First-principles data

tetragonal ordered In₀.₂Ga₀.₈As₀.₄Sb₀.₆ (I4̄m2) | PBEsol | minimum optical phonon frequency ω_min at the Γ point (imaginary modes negative) 33.41 cm-1
orthorhombic Nb₄CP₃ (Pmmm), at 20 GPa | PBEsol | cell volume per atom 13.5 A^3/atom
monoclinic PtPd₂NiGe₄ (Pm) | PBE | ΔH_f -0.41 eV/atom
rutile SnO2 (P42/mnm) | PET-MAD-S 1.6 (machine-learned potential) | cell volume per atom 12.1 A^3/atom [experiment: volume 11.92 Å³/atom (diffraction)]
orthorhombic ZrWSi₂ (Pmmm) | LDA | mean Fermi speed 5.423 10⁵ m/s
Al2BN3 (P63mc), at 4 GPa | PET-MAD-S 1.6 (machine-learned potential) | cell volume per atom 8.8 A^3/atom
orthorhombic nickel germanide (Pnma), under biaxial strain of +2% in the (001) plane | PBE | maximum first-shell bond length around nickel 2.842 angstrom | strain perpendicular to the (001) plane -2.082 %
monoclinic Ta₃VS₁₀ (Pm) | PET-MAD-S 1.6 (machine-learned potential) (remark: doubtful: it relaxed to a cell whose proportions differ from the given one's by over 8%) | cell volume per atom 28.2 A^3/atom
Al2AsSb (R3m), -2% uniaxial strain along [11-20] | r2SCAN | calculated minimum vertical band gap 0.803 eV
tetragonal ordered AgAl₀.₅Ga₀.₅S₂ (I4̄) | PBE | cell volume per atom 21.9 A^3/atom
SnTe, sheet | RPBE (remark: doubtful: the k-points may have missed a band edge, or a crossing of bands) | ionization potential 3.83 eV
rock-salt ZrN (Fm-3m) | PBEsol | cell volume per atom 11.8 A^3/atom [experiment: volume 11.99 Å³/atom (diffraction)]
monoclinic ordered ZnGe₀.₅Si₀.₅N₂ (Pc), under biaxial strain of -0.5% in the (100) plane | PBE | unit-cell parameter a 5.171 angstrom | unit cell dimension b 6.372 angstrom | unit cell dimension c 5.361 angstrom | ρ 5.407 g/cc | average distance from each atom to its closest neighbor 1.856 angstrom | d_min(Zn–first shell) 2.028 angstrom
trigonal VSn₂S₃Se₃ (P3m1), under biaxial strain of -2% in the (0001) plane | PBE+D3(BJ) | unit-cell parameter a 3.545 angstrom | unit cell dimension c 17.78 angstrom | ρ 5.335 g/cc | average distance from each atom to its closest neighbor 2.554 angstrom | d_min(S–first shell) 2.550 angstrom | maximum first-shell bond length around sulfur 2.555 angstrom
tetragonal titanium diselenide (P4₂/nmc) | revTPSS | DOS within ~0.2 eV of E_F 0.421 states/eV per atom
monoclinic ordered Sc₀.₂₅Ga₀.₅Al₀.₂₅N (Pm), under uniaxial strain of +2% in the [010] direction, other dimensions fixed | PBE | effective mass of electrons 0.26 m_e
monoclinic Cu₃Al₂ (C2/m), (001) plane strained biaxially by +1.5%, remaining dimensions unchanged | PBEsol | DOS within ~0.2 eV of E_F 0.212 states/eV per atom
monoclinic Ag₅NiSn₂ (Pm), under biaxial strain of +1% in the (100) plane | LDA | calculated electronic band gap 0.00 eV
monoclinic MnFe₃ (P2/m), [001]–[010] shear strain: +3.38% | AM05 | magnetic moment 1.78 Bohr magnetons per atom
cubic AuBiIn (F4̄3m) | PBEsol (remark: without LO-TO splitting) | maximum zone-center phonon frequency (no LO-TO splitting) 108 cm-1
tetragonal K₂TaVO₆ (P4/mmm) | PBE (remark: without LO-TO splitting) | maximum zone-center phonon frequency (no LO-TO splitting) 745 cm-1
Zn2SeTe (P3m1) | Stillinger-Weber (force field) | G_VRH 32.75 GPa | Young's modulus E in the Hill approximation 86.23 GPa | C11 132.6 GPa | C12 63.38 GPa | C13 49.18 GPa | C33 118.8 GPa
Pb3ZrTi2O9 (Cm) | r2SCAN | cell volume per atom 13.5 A^3/atom
trigonal YAl₂Si₂ (P3̄m1), at 8 GPa | PBEsol | electronic DOS g(E_F) 0.308 states/eV per atom